Computed values

Task: estimate the r2SCAN result for CrFe2GaGe2 (Cmmm).
Answer: V/N 15.1 A^3/atom

Task: estimate the r2SCAN result for Lu2CI (P6_3/mmc, hexagonal).
Answer: V/N 20.8 A^3/atom

Q: What does r2SCAN give for Ni2Al (Cmmm)?
A: The V/N is 11.2 A^3/atom.

Task: estimate the r2SCAN result for Cr2LuSi2 (I4/mmm, tetragonal).
Answer: V/N 16.2 A^3/atom

Task: estimate the r2SCAN result for FeMnS2 (Pmc2_1, orthorhombic).
Answer: V/N 20.2 A^3/atom

Q: What does r2SCAN+rVV10 give for TaRb3Se5 (P6_3/m, hexagonal)?
A: The V/N is 30.2 A^3/atom.

Q: What does r2SCAN+rVV10 give for Fe3Nb3SbTe3 (R3m)?
A: The V/N is 20.0 A^3/atom.

Q: What does r2SCAN+rVV10 give for HfNaCsCl6 (F-43m, cubic)?
A: The V/N is 31.1 A^3/atom.

Q: What does HSE06+D3 give for B3 magnesium selenide?
A: The V/N is 25.3 A^3/atom.

Q: What does rev-vdW-DF2 give for half-Heusler MgLiSb?
A: The V/N is 24.4 A^3/atom.

Task: estimate the r2SCAN+rVV10 result for Rb2SiF6 (rubidium hexafluorosilicate) (P-3m1, trigonal).
Answer: V/N 14.4 A^3/atom

Task: estimate the PBE result for TlMnAs (P4/nmm, tetragonal).
Answer: V/N 24.4 A^3/atom

Task: estimate the r2SCAN+rVV10 result for Sr3PBr3 (Pm-3m).
Answer: V/N 33.5 A^3/atom

Q: What does r2SCAN give for CoHf2As (P2_1/m, monoclinic)?
A: The V/N is 17.0 A^3/atom.

Task: estimate the r2SCAN result for EuSrSiO4 (Cmcm, orthorhombic).
Answer: V/N 14.9 A^3/atom

Q: What does r2SCAN give for LiScPb (F-43m)?
A: The V/N is 25.6 A^3/atom.

Task: estimate the r2SCAN result for epsilon-SnAg3.
Answer: V/N 18.8 A^3/atom
When it is measured, the volume is 18.49 Å³/atom (diffraction).

Q: What does PBE give for FeMn (P4/mmm, tetragonal)?
A: The V/N is 11.1 A^3/atom.

Q: What does r2SCAN+rVV10 give for TiPO3F3 (R3, rhombohedral)?
A: The V/N is 15.9 A^3/atom.

Q: What does PBE give for Ba2LaTaO6 (P21/c)?
A: The V/N is 16.4 A^3/atom.

Task: estimate the r2SCAN result for HfFeSi (Pnma).
Answer: V/N 14.9 A^3/atom

Task: estimate the r2SCAN+U result for tavorite-type basic ferric sulfate (C2/c, monoclinic).
Answer: V/N 10.7 A^3/atom

Task: estimate the r2SCAN result for CsCdP7 (P321).
Answer: V/N 30.1 A^3/atom

Task: estimate the r2SCAN result for YCuZn2Te4 (R3m).
Answer: V/N 28.4 A^3/atom